DFT (PBEsol) predicts that Ge2SiN4 (Pm) (+2.4% shear strain between [001] and [010]) has a calculated minimum direct energy gap of 2.816 eV. DFT (PBE) predicts that VTaO₄ (No. 119) ((110) plane strained biaxially by -3%) has a net magnetic moment μ of 0.32 μ_B/atom. SevenNet-0 (machine-learned potential) predicts that iridium(III) selenide (Ir₂Se₃) (No. 60) ((001) plane strained biaxially by -1.5%) has a volume per atom of 18.4 A^3/atom. DFT (PBEsol) predicts that strontium titanate (SrTiO₃) (No. 99) has a cell parameter a of 3.894 Å, a c-axis lattice parameter of 3.905 Å, a volumetric mass density of 5.146 g/cc and a mean nearest-neighbour (NN) spacing of 2.080 Å. In the lab, SrTiO3 (Pm-3m) shows a density of 5.12 g/cm³ (293 K). r2SCAN+rVV10 predicts that In4Al2B2Sb3As5 (Amm2) (remark: doubtful: the gap is so narrow that the bands may be crossed or inverted) has a calculated minimum direct energy gap of 0.069 eV. MACE-MPA-0 (machine-learned potential) predicts that CoAuSn₈ (No. 21) (remark: without LO-TO splitting) has a highest Γ-point phonon frequency of 178 cm-1. DFT (PBE) gives ordered Ti₁.₅Zr₀.₅NbN₃ (No. 156) an electronic DOS in a window of about ±0.4 eV centered on the Fermi energy of 0.434 states/eV per atom. PBE+D3 gives ordered In₀.₂₅Ga₀.₂₅Al₀.₅N (No. 156) ((0001) plane strained biaxially by -2%) a calculated minimum direct energy gap of 1.045 eV. DFT (PBEsol) predicts that cesium lead iodide (CsPbI₃) (No. 140) (+1.2% [100] uniaxial strain) has a m_e* of 0.17 m₀. EAM (force field) gives beta′-MgAg ((001) plane strained biaxially by +1.5%) a softest optical mode frequency at q = 0 (negative if unstable) of 226.7 cm-1. PET-OMat-S (machine-learned potential) predicts that NbMoN₂ (No. 156) has an E_f of -0.70 eV per atom. PET-OMAD-S (machine-learned potential) gives Cr₃O (No. 163) (remark: without LO-TO splitting) a highest Γ-point phonon frequency of 494 cm-1. CHGNet 0.3.0 (machine-learned potential) predicts that beta-silicon nitride (-2% [11̄00] uniaxial strain) has an E_strain of 2.973 meV per atom and a σ (uniaxial, tension positive) of -4.392 GPa. GFN1-xTB (tight binding) predicts that InAl2P3 (P3m1) (at 4 GPa) has a volume per atom of 21.9 A^3/atom. DFT (r2SCAN) predicts that Sr₂Pd₂In (No. 15) has a cell parameter a of 10.46 Å, a b lattice parameter of 6.049 Å, a c-axis lattice parameter of 8.354 Å, a volumetric mass density of 6.501 g/cc, a mean nearest-neighbour (NN) spacing of 2.939 Å and a lattice angle β of the conventional cell of 103.7 °. In experiments on Sr2Pd2In (C2/c), a = 10.487, b = 6.035, c = 8.306 Å (Crystal structure determination, on the paper's own axes). DFT (PBEsol) gives fluorite-type PtSn2 (Fm-3m) an E_f of -0.49 eV per atom. DFT (PBEsol) predicts that Sc₆GaC₂Bi (No. 123) (+2% [001] uniaxial strain) has a volume per atom of 18.1 A^3/atom. DFT (r2SCAN) gives cubic diamond (carbon) a hole effective mass (harmonic mean over directions) of 0.323 m₀. Experiment gives it a hole mass of 1.1 m_e (diamond, single crystal, effective mass from Hall data, natural p-type, Hall measurements). WC predicts that tribarium tungstate (Ba₃WO₆) (No. 148) (remark: doubtful) has a hole effective mass (harmonic mean over directions) of 3.745 m₀. MACE-MPA-0 (machine-learned potential) gives B1 erbium arsenide a volume per atom of 24.0 A^3/atom. When it is measured, the volume is 23.54 Å³/atom (diffraction). PET-OMAD-S (machine-learned potential) gives SrGaSiH (No. 156) (remark: without LO-TO splitting) a highest Γ-point phonon frequency of 1077 cm-1. DFT (PBEsol) predicts that HgCuAs (No. 129) (at p = 1.5 GPa) has a volume per atom of 17.5 A^3/atom. AM05 predicts that delafossite CuInO2 (R-3m) has a calculated E_gap of 0.29 eV. PET-OMAD-S (machine-learned potential) predicts that Al5InN6 (P31m) (remark: without LO-TO splitting) has a highest Γ-point phonon frequency of 747 cm-1. MACE-MPA-0 (machine-learned potential) predicts that ordered Ga₂S₁.₅Te₁.₅ (No. 71) (remark: doubtful: it relaxed to a cell whose proportions differ from the given one's by over 8%) has a softest optical mode frequency at q = 0 (negative if unstable) of -101.9 cm-1. DFT (PBE) predicts that wurtzite indium nitride has a softest optical mode frequency at q = 0 (negative if unstable) of 83.61 cm-1. DFT (PBEsol) gives BAl2N3 (I-4m2) a calculated minimum direct energy gap of 3.118 eV. TPSS predicts that kappa-AlCo₃C (cell parameters taken from MgCo₃C) has a net magnetic moment μ of 0.36 μ_B/atom. DFT-LDA gives a 2D form of ordered GeS₁.₅Se₀.₅ (remark: doubtful) an ionisation energy of 5.92 eV. GFN1-xTB (tight binding) gives In₂GaN₃ (No. 156) a volume per atom of 15.7 A^3/atom. DFT (r2SCAN) predicts that ordered In₀.₅Ga₀.₅Sb₀.₇₅As₀.₂₅ (No. 160) has a volume per atom of 30.3 A^3/atom. MACE-MPA-0 (machine-learned potential) predicts that zinc-blende aluminum nitride has a bulk modulus B_0 of 206 GPa. In the lab, AlN (wurtzite, P63mc) shows a bulk modulus of 210 GPa (300 K, adiabatic, derived from single-crystal stiffnesses).